Crystal & Symmetry & System & Method & ΔE$_f$ [eV/atom] & experiment \\
\hline
Ca4Gd3At17 & C2/m & - & r2SCAN meta-GGA & -1.5 & - \\
Ni$_{21}$V$_2$B$_6$ & No. 225 & - & r2SCAN meta-GGA & -0.3 & - \\
Ba5Sb2O9Cl2 & R-3m & - & r2SCAN meta-GGA & -2.5 & - \\
Li2BeF4 & Fd-3m & - & r2SCAN0 & -3.4 & Li2BeF4 (R-3): formation enthalpy = -2255.2 kJ/mol \\
CrTlBr$_3$ & No. 15 & - & r2SCAN meta-GGA & -1.0 & - \\
KTl2AsCl6 & C2/m, #12 & - & r2SCAN+rVV10 & -1.3 & - \\
Ga$_3$Ir$_5$Nb$_5$As$_2$ & No. 119 & - & r2SCAN meta-GGA & -0.7 & - \\
BaK$_2$SiO$_4$ & No. 31 & - & r2SCAN meta-GGA & -2.6 & - \\
WFeHg$_2$O$_6$ & No. 2 & - & r2SCAN+U & -1.4 & - \\
RuCo$_3$O$_6$ & No. 146 & - & r2SCAN+U & -1.2 & - \\
1T-VSeS & - & - & r2SCAN+rVV10 & -0.9 & - \\
KHgZn & Pnma & - & r2SCAN meta-GGA & -0.1 & - \\
Sn$_2$AuCs$_3$Sb$_2$ & No. 35 & - & r2SCAN meta-GGA & -0.3 & - \\
VMg$_2$O$_4$ & No. 74 & - & r2SCAN meta-GGA & -2.8 & - \\
RhLaSe & No. 198 & - & r2SCAN+rVV10 & -1.3 & - \\
TlPt$_2$La & No. 51 & - & r2SCAN meta-GGA & -0.9 & - \\
NiCuO$_2$ & No. 123 & - & r2SCAN+U & -0.9 & - \\
Be5SiB3 & Imm2 & - & DFT (PBE) & -0.1 & - \\
SnZnCu$_2$S$_4$ & No. 82 & - & DFT (PBE) & -0.5 & formation enthalpy = -467.6 kJ/mol, or -0.6058 eV/atom \\
BaMnFe3O7 & P3 & - & r2SCAN+U & -2.0 & - \\
CaCo2O4 & Pnma & - & r2SCAN+U & -1.8 & - \\
NbNiAs & Pnma & - & DFT (PBE) & -0.5 & - \\
HgTl$_2$Sb$_2$Te$_5$ & No. 160 & - & r2SCAN+rVV10 & -0.2 & - \\
CeMg2Si2-type Pd$_2$BaAs$_2$ & - & - & r2SCAN meta-GGA & -0.8 & - \\
MoCr$_3$Mg$_2$O$_8$ & No. 166 & - & r2SCAN meta-GGA & -2.5 & - \\
Mn$_3$Ba$_5$As$_2$F$_{10}$ & No. 99 & - & r2SCAN+U & -3.2 & - \\
AlZnNa$_3$S$_4$ & No. 110 & - & r2SCANh & -1.3 & - \\
Sr$_2$Sb$_2$O$_2$Se$_3$ & No. 12 & - & DFT (PBE) & -1.5 & - \\
MgNiSi & Pnma & - & r2SCAN meta-GGA & -0.4 & - \\
RbAuTe & Pmma & - & r2SCAN meta-GGA & -0.8 & - \\
Re$_2$Ba$_5$N$_8$ & No. 81 & - & DFT (PBE) & -0.7 & - \\
PbBaF$_4$ & No. 31 & without spin polarization & PBE0 & -3.2 & - \\